{"compound": "Sc2Ga3BN6", "space_group": "Cm", "method": "WC", "remark": "doubtful: it includes the strain energy of another functional's geometry", "E_f [eV/atom]": -1.07}
{"compound": "WAsBi", "space_group": "Pmn21", "method": "PW91", "E_f [eV/atom]": 0.41}
{"compound": "scandium orthoaluminate", "space_group": "R32, rhombohedral", "method": "DFT-r2SCAN", "E_f [eV/atom]": -3.53}
{"compound": "SnGe2O6", "space_group": "C2", "method": "revPBE+D3", "remark": "doubtful: it includes the strain energy of another functional's geometry", "E_f [eV/atom]": -1.45}
{"compound": "Mg2Al2O5", "space_group": "P-1", "method": "DFT-r2SCAN", "remark": "doubtful: it includes the strain energy of another functional's geometry", "E_f [eV/atom]": -3.10}
{"compound": "Ti2HfMoC4", "space_group": "P2/m, monoclinic", "method": "LAK", "remark": "doubtful: it includes the strain energy of another functional's geometry", "E_f [eV/atom]": -0.71}
{"compound": "GaAl6As5Sb2", "space_group": "R3m, rhombohedral", "method": "revPBE+D3(BJ)", "E_f [eV/atom]": -0.25}
{"compound": "SnGeSi2N4", "space_group": "I-4", "method": "PET-OMat-S (machine-learned potential)", "E_f [eV/atom]": -0.27}
{"compound": "4H-carborundum", "system": "started as P63mc (form 2)", "method": "revPBE+D3(BJ)", "remark": "doubtful: it includes the strain energy of another functional's geometry", "E_f [eV/atom]": -0.36, "observed": "formation enthalpy = -66.6 kJ/mol (4H)"}
{"compound": "ZrTa3Si4", "space_group": "Pm, monoclinic", "method": "PET-MAD-S 1.6 (machine-learned potential)", "E_f [eV/atom]": -0.60}
{"compound": "WMo3SeTe7", "space_group": "P3m1, trigonal", "method": "rev-vdW-DF2", "E_f [eV/atom]": -0.25}
{"compound": "B2 HfRu", "space_group": "Pm-3m", "method": "LAK", "E_f [eV/atom]": -0.95, "observed": "formation enthalpy = -183.6 kJ/mol (calorimetry)"}
{"compound": "NaBiO3", "space_group": "R3c", "system": "started as R3c", "method": "LAK", "remark": "doubtful: it includes the strain energy of another functional's geometry", "E_f [eV/atom]": -1.29}
{"compound": "Cd4SSe2Te", "space_group": "P3m1", "method": "DFT-PBEsol", "E_f [eV/atom]": -0.51}
{"compound": "SrHfSb2Se2", "space_group": "P4mm, tetragonal", "method": "PET-OMat-S (machine-learned potential)", "E_f [eV/atom]": -0.92}
{"compound": "W3Ti2", "space_group": "I4/mmm, tetragonal", "method": "PET-OMAD-S (machine-learned potential)", "E_f [eV/atom]": 0.01}
{"compound": "SiGe", "space_group": "C2/c, monoclinic", "method": "DFT-PBEsol", "E_f [eV/atom]": 0.13}
{"compound": "Pb3Sb", "space_group": "Pmmm, orthorhombic", "method": "PET-OMat-S (machine-learned potential)", "remark": "doubtful: it relaxed to a cell whose proportions differ from the given one's by over 8%", "E_f [eV/atom]": 0.02}
{"compound": "AlB2-type vanadium diboride", "space_group": "P6/mmm, hexagonal", "method": "PET-MAD-S 1.6 (machine-learned potential)", "E_f [eV/atom]": -0.80, "observed": "formation enthalpy = -203.76 kJ/mol (298 K)"}
{"compound": "In5GaSbPAs4", "space_group": "Pm, monoclinic", "method": "DFT-PBE", "E_f [eV/atom]": -0.20}
{"compound": "W2TeO9", "space_group": "Cm, monoclinic", "method": "DFT-r2SCAN", "remark": "doubtful: it includes the strain energy of another functional's geometry", "E_f [eV/atom]": -1.82}
{"compound": "ScCu2InO4", "space_group": "C2/m", "method": "SevenNet-l3i5+D3(BJ) (machine-learned potential)", "E_f [eV/atom]": -1.75}
{"compound": "Ti2NbN3", "space_group": "P-3m1, trigonal", "method": "SevenNet-0 (machine-learned potential)", "E_f [eV/atom]": -1.51}
{"compound": "Mn5Co4Pd", "space_group": "P4/m, tetragonal", "method": "MACE-MPA-0 (machine-learned potential)", "E_f [eV/atom]": -0.04}